Computed values

Task: estimate the MACE-MPA-0+D3(BJ) (machine-learned potential) result for Hf2Se3Te (space group No. 8) (P3m1 order).
Answer: total-energy difference E − E(ordered P21/m) -2.991 meV per atom

Q: What does PBEsol give for Sr2HfTiO6 (space group No. 25) (+3% biaxial strain in the (001) plane)?
A: The electron effective mass is 1.13 m0.

Q: What does SevenNet-0 (machine-learned potential) give for W3ReFe8 (space group P3m1)?
A: The elastic constant C44 is 54.63 GPa.

In experiments on PbBiO2Cl (Cmcm), the volume is 19.49 Å³/atom (diffraction).
Q: What does BLYP give for perite (PbBiO2Cl)?
A: The volume is 22 Å³/atom.

In the lab, CdTe (F-43m) shows a bulk modulus of 42.9 GPa.
Task: estimate the PBE result for sphalerite-type CdTe.
Answer: compression modulus 35 GPa

Task: estimate the MACE-MPA-0 (machine-learned potential) result for SnTiFe2H2 (space group No. 38) (remark: without LO-TO splitting).
Answer: maximum zone-center phonon frequency (no LO-TO splitting) 1518 cm^-1

Task: estimate the r2SCAN result for CaIr2As2 (space group I4/mmm).
Answer: E_form -0.6 eV per atom

Q: What does MACE-MPA-0 (machine-learned potential) give for Ti2W2Cu (space group Cm) (+2% uniaxial strain along [010])?
A: The E_strain is 2.309 meV per atom and the applied uniaxial stress (σ > 0 for tension) is 2.396 GPa.

Task: estimate the PBE result for Cu2InGaO4 (space group No. 164) (-2% uniaxial strain along [0001]).
Answer: electron effective mass 0.49 m0

Task: estimate the PBEsol+D3(BJ) result for LiGa3 (space group Pm-3m) (on the lattice of LiAl3).
Answer: lowest zone-centre optic mode frequency (negative when imaginary) 104.7 cm^-1

Measurements on Ir (Fm-3m) find a shear modulus of 210 GPa (fcc), a Young's modulus of 538 GPa (fcc, 298 K), a C11 of 580 GPa (fcc, 298 K) and a C12 of 242 GPa (single crystal, 300 K).
Q: What does r2SCAN give for face-centered cubic Ir?
A: The average DOS within approximately ±0.2 eV of the Fermi level is 0.882 states/eV per atom, the mean carrier speed at the Fermi energy is 8.151 10⁵ m/s, the G_VRH is 235.7 GPa, the E_Hill is 585.9 GPa, the elastic constant C11 is 637.4 GPa and the elastic constant C12 is 251.6 GPa.

Q: What does PBEsol give for InSbSe3 (space group R3m)?
A: The E_form is 0.0 eV per atom.

Q: What does HSE06@PBE give for Hf2SnGeO8 (space group No. 71) (+2.4% uniaxial strain along [100])?
A: The calculated minimum vertical band gap is 3.697 eV.

Q: What does MACE-MPA-0+D3(BJ) (machine-learned potential) give for Lu2GaAlO6 (space group No. 187)?
A: The volume is 12 Å³/atom.

Task: estimate the PBEsol result for beta-NiAl (+0.8% biaxial strain in the (111) plane).
Answer: average DOS within approximately ±0.2 eV of the Fermi level 0.415 states/eV per atom, mean carrier speed at the Fermi energy 7.348 10⁵ m/s, E_strain 1.698 meV per atom and average in-plane stress (σxx + σyy)/2 (tensile > 0) 2.990 GPa

Experiment gives Nb2O2F3 (C2/c) b = 5.161 Å (X-ray diffraction, on the paper's own axes).
Task: estimate the PBEsol result for Nb2O2F3 (space group C2/c).
Answer: cell parameter a 12.93 Å, unit-cell parameter b 5.160 Å, lattice parameter c 5.693 Å, density 5.099 g/cm³, ⟨dNN⟩ 2.007 Å and conventional unit cell angle β 109.6 °

Task: estimate the r2SCAN result for Cd4S3Se (space group No. 12) (-1.5% biaxial strain in the (001) plane).
Answer: cell parameter a 12.75 Å, unit-cell parameter b 3.844 Å, lattice parameter c 6.850 Å, density 6.277 g/cm³, ⟨dNN⟩ 2.705 Å and shortest Se–X distance (X in the first shell) 2.783 Å

Task: estimate the PET-OMat-S (machine-learned potential) result for ZnSiN2 (space group No. 156).
Answer: volume 11 Å³/atom

Q: What does PBE give for Hf5N5O2 (space group C2/m) (-1.6% biaxial strain in the (001) plane)?
A: The volume is 11 Å³/atom.

Task: estimate the PBE result for Pt4Zn3Ga3 (space group P2/m) (+2.4% biaxial strain in the (001) plane, other dimensions held).
Answer: average DOS within approximately ±0.2 eV of the Fermi level 0.381 states/eV per atom, E_strain 16.38 meV per atom and average in-plane stress (σxx + σyy)/2 (tensile > 0) 6.415 GPa

Task: estimate the PBEsol result for a nanosheet of In2PBr (+1.2% biaxial strain in its plane).
Answer: ⟨dNN⟩ 2.654 Å, vertical height h between the lowest and highest atoms 9.332 Å, shortest P–X distance (X in the first shell) 2.562 Å and maximum first-shell P–neighbour separation r_max 2.844 Å

Task: estimate the PBEsol result for TaWO5 (space group No. 38).
Answer: E_form -2.5 eV per atom

Task: estimate the PBEsol result for MnFePtNi9 (space group No. 156) (-1.6% biaxial strain in the (0001) plane).
Answer: out-of-plane strain ε⊥ for the (0001) orientation 0.981 %

Q: What does LDA give for NaTl-type LiCd (space group No. 227)?
A: The average DOS within approximately ±0.2 eV of the Fermi level is 0.307 states/eV per atom and the mean carrier speed at the Fermi energy is 10.71 10⁵ m/s.

Q: What does PBEsol give for SrHfZn2 (space group No. 123) (+2% uniaxial strain along [001])?
A: The volume is 21 Å³/atom.

Q: What does LDA give for Pb3Ga5 (space group No. 21)?
A: The volume is 22 Å³/atom.

Q: What does PBE give for Zr2CN (space group No. 123) (+1.5% uniaxial strain along [001]) (remark: without LO-TO splitting)?
A: The maximum zone-center phonon frequency (no LO-TO splitting) is 507 cm^-1.

In experiments on Te (P3121), the volume is 33.99 Å³/atom (diffraction).
Q: What does LDA give for Te (space group No. 221)?
A: The volume is 31 Å³/atom.

In experiments on FeSe (P4/nmm), the plasma energy is 1.36 eV (film, in the basal plane, 300 K, infrared conductivity) and the plasma energy is 1.36 eV (roughly, in the basal plane, from two Drude terms together, at 8 and 300 K, by infrared and optical reflectance, on a film).
Q: What does rev-vdW-DF2 give for FeSe (space group No. 194)?
A: The average DOS within approximately ±0.2 eV of the Fermi level is 1.106 states/eV per atom, the mean carrier speed at the Fermi energy is 2.608 10⁵ m/s, the spin polarization near EF is -38.79 %, the maximum spin magnetic moment on a single atom is 1.880 μB, the intraband plasma frequency ωp (isotropic average) is 4.728 eV and the ab-plane unscreened plasma frequency is 4.256 eV.

In experiments on LiCoF4 (P21/c), the ordered moment is 3.62 μB (for Co, at 2 K, by neutron diffraction, on a powder).
Q: What does r2SCAN give for LiCoF4 (space group I41/amd)?
A: The maximum spin magnetic moment on a single atom is 3.164 μB.

Task: estimate the r2SCAN result for Mg2Cd2SeTe3 (space group No. 47).
Answer: volume 26 Å³/atom

Q: What does HSE06 give for PbZrS3 (space group No. 62)?
A: The calculated minimum vertical band gap is 2.159 eV.